First-principles data

Calculations on monoclinic CdHgSeTe (Pm, no. 6) with Stillinger-Weber (force field) yield a G_VRH of 19.89 GPa, a Hill-averaged Young's modulus of 52.28 GPa, a ν (Hill average) of 0.314, a vL (polycrystal) of 3.237 km/s, an isotropic aggregate VS of 1.685 km/s and a θD from the mean sound velocity of 179.1 K. Calculations on tetragonal Ga₄Ge₂TeSe (I4̄, no. 82) with PET-MAD-S 1.6 (machine-learned potential) yield an isotropic aggregate VS of 2.414 km/s and a θD from the mean sound velocity of 273.4 K. With HSE06, we obtain for orthorhombic TiMo₂NbC₄ (Pmm2, no. 25) an E_f of -0.39 eV atom⁻¹. Calculations on chalcopyrite CuInS₂ (I4̄2d, no. 122) with PET-OMAD-S (machine-learned potential) yield a volume of 20.8 Å³ per atom. When it is measured, the volume is 21.04 Å³/atom (diffraction). With HSE06, we obtain for monoclinic ordered Ga₀.₇₅Al₀.₂₅P (Pm, no. 6) a theoretical energy gap of 2.16 eV. With rVV10, we obtain for orthorhombic ScSbS₂F₂ (Pmn2₁, no. 31) a theoretical energy gap of 2.38 eV. Calculations on hexagonal TiPdGe (P6̄2m, no. 189) with MS2 yield a volume of 15.3 Å³ per atom. Measurements on it find a volume of 15.52 Å³/atom (293 K, diffraction). Calculations on monoclinic Cd₃HgZn₂TeSe₅ (Cm, no. 8) with r2SCAN yield an E_f of -0.65 eV atom⁻¹. With rVV10, we obtain for monoclinic HgNO₂ (P2₁/c, no. 14) (at 1.5 GPa) a volume of 15.8 Å³ per atom. Calculations on Hg5SeTe4 (R3m) with Stillinger-Weber (force field) yield a frequency of the lowest Γ-point optical mode (negative values denote imaginary frequencies) of 21.87 cm⁻¹. Calculations on rhombohedral Cd₃Hg₂STe₄ (R3m, no. 160) with HSE06 yield a theoretical minimum direct band gap of 0.593 eV. Calculations on monoclinic Sr₄PbTe₄Se (Cm, no. 8) with MACE-MPA-0 (machine-learned potential) yield an isotropic aggregate VS of 2.048 km/s and a θD from the mean sound velocity of 204.6 K. Calculations on orthorhombic PdCu₃ (Cmcm, no. 63) with AM05 yield a D(E) averaged from about 0.2 eV below to about 0.2 eV above EF of 0.337 states/eV per atom. With SevenNet-0 (machine-learned potential), we obtain for monoclinic NbNi₄Ga (C2/m, no. 12) a frequency of the lowest Γ-point optical mode (negative values denote imaginary frequencies) of 102.1 cm⁻¹. With r2SCAN, we obtain for monoclinic Ti₂CuPdAl₂ (C2/m, no. 12) a D(E) averaged from about 0.2 eV below to about 0.2 eV above EF of 0.574 states/eV per atom, a near-EF spin polarization of 7.57 % and a maximum atom-resolved spin moment of 1.068 μB. With SevenNet-0 (machine-learned potential), we obtain for monoclinic YTl₂BiSe₃S (Pm, no. 6) a bulk modulus B of 35 GPa.